Formula & Symmetry & Case & Method & Remark & Result & expt. \\
\hline
IrPt$_{2}$PdSi$_{4}$ & #6 & - & PET-OMAD-S (machine-learned potential) & - & E$_{f}$ -0.74 eV atom⁻¹ & - \\
Ti$_{3}$Ru$_{3}$GeSi$_{2}$ & #189 & - & PBEsol & - & elastic tensor component C$_{33}$ 253.4 GPa; elastic tensor component C$_{44}$ 106.0 GPa; ν$_{VRH}$ 0.313; aggregate compressional wave velocity V$_{P}$ 6.677 km s⁻¹; shear sound speed (polycrystalline) 3.484 km s⁻¹; Debye characteristic temperature from elastic data 478.1 K & - \\
Ru$_{4}$CuGa$_{5}$ & #123 & - & HSE06 & - & calculated band gap 0.00 eV & - \\
Mn$_{2}$FeGe$_{3}$ & #65 & - & PBEsol & - & net spin moment 0.85 μ_B/atom & - \\
BaAg2C2O6 & P-3 & on the lattice of PbAg2C2O6 & MGGAC & - & electron effective mass m* 0.70 m0 & - \\
Nb$_{2}$Mo$_{5}$ & #12 & - & r2SCAN & - & E$_{f}$ -0.10 eV atom⁻¹ & - \\
ClF5 & Cmc21 & - & r²SCAN+D3(BJ) & - & calculated direct band gap 3.942 eV & - \\
CaPt$_{3}$Si$_{2}$ & #191 & - & BLYP & - & E$_{f}$ -0.77 eV atom⁻¹ & - \\
BeZn$_{4}$Te$_{5}$ & #82 & with the lattice vectors of BeCd$_{4}$Te$_{5}$ & HSE06 & - & calculated direct band gap 1.884 eV & - \\
C$_{12}$H$_{12}$S$_{4}$ & #14 & - & TASK & - & calculated band gap 1.96 eV & - \\
MnPd2In & Fm-3m & +2% biaxial strain in the (001) plane & SCAN+rVV10 & - & N(E) within ~0.2 eV of E$_{F}$ 0.430 states/eV per atom; average Fermi velocity 7.922 10⁵ m/s; spin polarization ratio near the Fermi energy -20.05 %; largest local magnetic moment (spin contribution) 4.156 μ_B & unstrained MnPd2In (Fm-3m): ordered moment 4.3 μB (powder, for Mn, neutron diffraction) \\
Cs$_{2}$TlCl$_{5}$ & #107 & - & r2SCAN & - & E$_{f}$ -1.62 eV atom⁻¹ & - \\
HfO$_{2}$ (hafnium oxide) & #60 & +0.75% [001] uniaxial strain & MS-PBEl & - & hole effective mass (harmonic mean over directions) 3.264 m0; energy difference ΔE with respect to the unstrained lattice 0.429 meV atom⁻¹; axial stress under uniaxial loading (tensile positive) 1.692 GPa & - \\
Ag$_{2}$SnS$_{2}$Te & #44 & - & MGGAC & - & calculated direct band gap 0.912 eV & - \\
SnGe4S3Te2 & R3m & +2.4% biaxial strain in the (0001) plane, other dimensions held & PBEsol & - & electron effective mass m* 0.18 m0 & - \\
FeCoNi & #38 & - & SevenNet-l3i5 (machine-learned potential) & - & average volume per atom 10.7 Å³ per atom & - \\
PbZn$_{4}$Te$_{5}$ & #119 & - & AM05 & doubtful: it includes the strain energy of another functional's geometry & E$_{f}$ -0.33 eV atom⁻¹ & - \\
Al3BAs3Sb & Amm2 & -1% uniaxial strain along [001] & HSE06 & - & lattice constant a 3.938 angstrom; length of lattice vector b 7.904 angstrom; c-axis length 11.14 angstrom; theoretical density 4.196 g/cm3; avg. NN distance r$_{NN}$ 2.297 angstrom; d$_{min}$(Sb–first shell) 2.358 angstrom & - \\
YGaGe & #194 & - & r2SCAN & - & E$_{f}$ -0.69 eV atom⁻¹ & - \\
V$_{4}$HfSiN$_{2}$ & #187 & - & SevenNet-0 (machine-learned potential) & doubtful: the cell is unstable against strain in DFT & K$_{0}$ 179 GPa & - \\
Sn2TiSSe5 & P3m1 & - & rVV10 & - & lowest optical phonon frequency at Γ (imaginary shown as negative) -51.85 cm^-1 & - \\
FePdPtAu$_{5}$ & #25 & - & PBEsol & not the ground state & lowest optical phonon frequency at Γ (imaginary shown as negative) 54.77 cm^-1 & - \\
LaTaP2 & R-3m & - & r²SCAN-L & - & E$_{f}$ -1.15 eV atom⁻¹ & - \\
BaCuSO & Pmmm & +0.75% uniaxial strain along [001] & AM05 & - & average volume per atom 19.9 Å³ per atom & - \\